DFT results

formula & space group & observed & functional & average volume per atom [Å³ per atom] \\
\hline
α-calcium silicon nitride & - & volume 12.11 Å³/atom (150 K, diffraction) & revTPSS & 12.1 \\
AgVO2(IO3)2 & Pccn & - & r2SCANh & 14.0 \\
Tl$_{2}$Hg$_{3}$Se$_{4}$ & C2/c & volume 27.26 Å³/atom (293 K, diffraction) & DFT-PBE & 31.8 \\
pyrite ferrous disulfide & Pa-3 & volume 13.25 Å³/atom (295 K, diffraction) & optB86b-vdW & 13.0 \\
HfMo2 & Fd-3m & volume 17.93 Å³/atom (diffraction) & vdW-DF2 & 19.1 \\
orthorhombic arsenic anhydride & - & volume 12.07 Å³/atom (diffraction) & PET-MAD (a learned potential that was trained on r2SCAN), at its own relaxed structure and not DFT's & 12.2 \\
NdPt$_{2}$ & Fd-3m & volume 18.98 Å³/atom (diffraction) & vdW-DF2 & 21.8 \\
δ-NaAsSe$_{2}$ & - & volume 26.13 Å³/atom (diffraction) & DFT-PBEsol & 25.6 \\